We ran PBE+D4 on MgH4ZnO4 (P2/m) (+2.4% biaxial strain in the (100) plane, other dimensions held) and found that its E(ε) − E(0) is 5.774 meV atom⁻¹ and its half-trace of the in-plane stress tensor (compression negative) is 4.444 GPa.
When Si4C3Ge (Amm2) is calculated with r2SCAN meta-GGA, the a-axis length is 3.206 Å, the lattice constant b is 6.659 Å, the lattice parameter c is 9.447 Å, the crystal density is 3.640 g/cm³ and the average nearest-neighbor distance is 1.957 Å.
We ran PBE+D3(BJ) on orthorhombic W2S3Te (Imm2, #44) and found that its a-axis length is 3.234 Å, its lattice constant b is 25.82 Å, its lattice parameter c is 5.560 Å, its crystal density is 8.460 g/cm³, its average nearest-neighbor distance is 2.458 Å and its distance from tellurium to the closest atom in its first coordination shell is 2.705 Å.
When hexagonal MnNiP (P-62m, #189) ((0001)-plane biaxial strain: -1.6%) is calculated with PBE+rVV10L, the magnetic moment is 0.77 Bohr magnetons per atom.
We ran GGA-PBE on HgZn6O7 (C2/m) and found that its calculated electronic band gap is 0.00 eV.
When rhombohedral MgSnSb2 (R3m, #160) is calculated with SevenNet-0 (machine-learned potential), the E_f is -0.14 eV atom⁻¹.
We ran MACE-MPA-0 (machine-learned potential) on trigonal HfV2C2Si (P3m1, #156) and found that its average volume per atom is 12.0 Å^3/atom.
When trigonal AlBN2 (P3m1, #156) is calculated with DFT-LDA, the average volume per atom is 7.6 Å^3/atom.
We ran GGA-PBE on tetragonal CdCo3O4 (P-4m2, #115) (remark: not the ground state; doubtful) and found that its DOS within ~0.2 eV of EF is 0.734 states/eV per atom and its spin polarization near the Fermi level is -60.19 %.
When Mo2Co (Fm-3m) (at 3 GPa) is calculated with DFT-LDA, the DOS within ~0.2 eV of EF is 1.229 states/eV per atom and the Fermi velocity averaged over the Fermi surface is 3.499 10⁵ m/s.
When monoclinic MgZn7O8 (Cm, #8) (uniaxial ε_[100] = +3%, ε⊥ = 0) is calculated with PBE+D3(BJ), the hole effective mass (harmonic mean over directions) is 0.577 mₑ, the E(ε) − E(0) is 6.646 meV atom⁻¹ and the longitudinal stress in uniaxial tension (+) or compression (−) is 5.631 GPa.
When tetragonal Li3Cr2Zn3 (P4mm, #99) is calculated with GGA-PBEsol, the magnetic moment is 0.95 Bohr magnetons per atom.
When rhombohedral CdZnSeTe (R3m, #160) (uniaxial strain ε = +0.5% along [1-100]) is calculated with Stillinger-Weber (force field), the average volume per atom is 28.1 Å^3/atom.
We ran MACE-MPA-0+D3(BJ) (machine-learned potential) on ScBiO2S (I4mm) and found that its E_f is -2.14 eV atom⁻¹.
When rhombohedral BaTiO3 (R3m) (+3% shear strain between [0001] and [11-20]) is calculated with PBEsol0, the calculated electronic band gap is 4.52 eV. Measurements on unstrained BaTiO3 (P4mm) find a band gap of 3.15 eV.
We ran GGA-PBEsol on cubic CoSb3 (Im-3, #204) and found that its average volume per atom is 22.7 Å^3/atom. In the lab, it shows a volume of 23.69 Å³/atom (diffraction).